Simulation summary

Formula & Space group & System & Theory & Average volume per atom [Å3/atom] & experiment \\
\hline
C5H3ClN2O2 & P1 & at 4 GPa & vdW-DF3-opt1 & 9 & C5H3ClN2O2 (P1) at ambient pressure: volume = 11.50 Å³/atom (100 K, diffraction) \\